DFT (LDA) gives monoclinic PtSSe in C2/m, monoclinic ((001)-plane biaxial strain: -2.4%, cell clamped out of plane) (remark: doubtful) a density of states within about 0.2 eV of the Fermi level of 0.197 states/eV per atom. MACE-MPA-0 (machine-learned potential) gives YPdInO4 in I4mm a formation energy of -1.89 eV per atom. HSE06@PBE gives HfZrO4 in I41/a (+1% uniaxial strain along [001]) a calculated smallest direct gap of 6.363 eV. DFT (PBEsol) predicts that cubic SiTi in Fm$\bar{3}$m, cubic (under biaxial strain of -1% in the (001) plane) has a volume of 15.8 Å³ per atom. DFT (r2SCAN) predicts that tetragonal ILiO$_4$ in I4$_1$/a, tetragonal has a volume of 12.2 Å³ per atom. Experiment gives ILiO4 (P21/c) a volume of 14.40 Å³/atom (diffraction). rSCAN gives orthorhombic CrHfN$_3$Ti in Imm2, orthorhombic a net magnetic moment of 0.37 μB per atom. HSE06@PBE gives GeO2 in Cc (-0.75% biaxial strain in the (001) plane) a calculated band gap of 5.20 eV. In the lab, unstrained GeO2 (rutile, P42/mnm) shows a band gap of 4.68 eV. AM05 predicts that beta-AsBiO$_4$ has a calculated smallest direct gap of 2.737 eV.